Task: estimate the rVV10 result for ordered W0.75Mo0.25S2 (space group P-6m2, no. 187) (remark: without LO-TO splitting).
Answer: ω_max(Γ) 444 cm-1

Q: What does hybrid DFT (HSE06) give for HfIn5 (space group Cmmm) (remark: without LO-TO splitting)?
A: The ω_max(Γ) is 150 cm-1.

Q: What does EAM (force field) give for WPd4 (space group R-3m, no. 166) (remark: without LO-TO splitting)?
A: The ω_max(Γ) is 198 cm-1.

Q: What does DFT (PBEsol) give for SrIrZn2 (space group R3m) (-4.5% biaxial strain in the (0001) plane) (remark: without LO-TO splitting)?
A: The ω_max(Γ) is 288 cm-1.

Q: What does optPBE-vdW give for cubic CaSiO3 perovskite (space group Pm-3m) (remark: without LO-TO splitting)?
A: The ω_max(Γ) is 698 cm-1.

Q: What does MACE-MPA-0 (machine-learned potential) give for Zr6Sn2O (space group P-3m1, no. 164) (remark: without LO-TO splitting)?
A: The ω_max(Γ) is 394 cm-1.

Q: What does hybrid DFT (HSE06) give for LaRu2Si2N (space group I4/mmm) (-3% uniaxial strain along [110]) (remark: without LO-TO splitting)?
A: The ω_max(Γ) is 970 cm-1.

Q: What does DFT (PBEsol) give for Al2Ga2P2NSb (space group Pmm2, no. 25) (remark: without LO-TO splitting)?
A: The ω_max(Γ) is 517 cm-1.

Task: estimate the DFT (PBEsol) result for Ba2MgS2Cl2 (space group I4/mmm) (remark: without LO-TO splitting).
Answer: ω_max(Γ) 389 cm-1

Q: What does DFT (PBEsol) give for iron monoaluminide (FeAl) (space group Cmcm, no. 63) (remark: without LO-TO splitting)?
A: The ω_max(Γ) is 427 cm-1.

Q: What does DFT (PBEsol) give for Rb3TlCl4 (space group I4/mmm) (remark: without LO-TO splitting)?
A: The ω_max(Γ) is 129 cm-1.

Task: estimate the DFT (PBEsol) result for LaPdBi2 (space group P4/nmm, no. 129) (remark: without LO-TO splitting).
Answer: ω_max(Γ) 138 cm-1

Task: estimate the PET-OMat-S (machine-learned potential) result for hcp cobalt (space group P6_3/mmc, no. 194) (+2% strain applied along the [1-100] axis) (remark: without LO-TO splitting).
Answer: ω_max(Γ) 265 cm-1

Q: What does DFT (PBEsol) give for Ti4ZnAlN2 (space group P-6m2, no. 187) (remark: without LO-TO splitting)?
A: The ω_max(Γ) is 623 cm-1.

Task: estimate the PET-OMat-S (machine-learned potential) result for BaSi2 (space group P4332) (-2.4% biaxial strain in the (001) plane) (remark: without LO-TO splitting).
Answer: ω_max(Γ) 344 cm-1
As measured, BaSi2 (orthorhombic, Pnma) has a highest zone-centre phonon of 486 cm⁻¹ (film, Raman microscopy).

Task: estimate the DFT (PBEsol) result for NbCo2 (space group Immm, no. 71) (remark: without LO-TO splitting).
Answer: ω_max(Γ) 237 cm-1

Q: What does DFT (PBEsol) give for Ba2Zn4AlGaGe2 (space group Amm2, no. 38) (in the unit cell of Ba2Zn4AlGaSn2) (remark: without LO-TO splitting)?
A: The ω_max(Γ) is 239 cm-1.

Q: What does HISS give for ZnGe4O9 (space group C2, no. 5) (remark: without LO-TO splitting)?
A: The ω_max(Γ) is 988 cm-1.

Task: estimate the DFT (PBEsol) result for CdInAlTe4 (space group I-4) (remark: without LO-TO splitting).
Answer: ω_max(Γ) 311 cm-1

Task: estimate the DFT (PBEsol) result for K4H2ClBr (space group P2/m, no. 10) (-1.5% isotropic strain within the (001) plane) (remark: without LO-TO splitting).
Answer: ω_max(Γ) 620 cm-1

Q: What does hybrid DFT (HSE06) give for NbAg4 (space group I4/m, no. 87) ((001)-plane biaxial strain: -3%, cell clamped out of plane) (remark: without LO-TO splitting)?
A: The ω_max(Γ) is 206 cm-1.

Q: What does DFT (r2SCAN) give for ScAgSeTe (space group R-3m, no. 166) (under 1 GPa pressure) (remark: without LO-TO splitting)?
A: The ω_max(Γ) is 225 cm-1.

Task: estimate the Stillinger-Weber (force field) result for Zn2Cd4SeTe5 (space group P3m1) (-3% biaxial strain in the (0001) plane) (remark: without LO-TO splitting).
Answer: ω_max(Γ) 295 cm-1

Q: What does DFT (r2SCAN) give for ordered Hf0.5Zr0.5O2 (space group I-4m2, no. 119) (under 5 GPa pressure) (remark: without LO-TO splitting)?
A: The ω_max(Γ) is 671 cm-1.